When La2MnAlO6 in P4/mmm is calculated with r2SCAN (remark: doubtful: it includes the strain energy of another functional's geometry), the E$_{form}$ is -3.27 eV per atom.
When Tl5Te3 in I4/mcm (+2% biaxial strain in the (100) plane) is calculated with PBEsol, the DOS within ~0.4 eV of E$_F$ is 0.347 states/eV per atom, the ΔE vs. the undeformed cell is 4.090 meV per atom and the mean biaxial stress (tension positive) is 1.017 GPa.
We ran r2SCAN on orthorhombic manganese silicon nitride in Pna2$_1$, orthorhombic and found that its calculated energy gap is 2.49 eV. Experimentally, it has a band gap of 3.5 eV (powder, diffuse reflectance).
We ran PBEsol on rhombohedral B$_4$NPSb$_2$ in R3m, rhombohedral (under an applied pressure of 1 GPa) and found that its DOS within ~0.2 eV of E$_F$ is 0.082 states/eV per atom.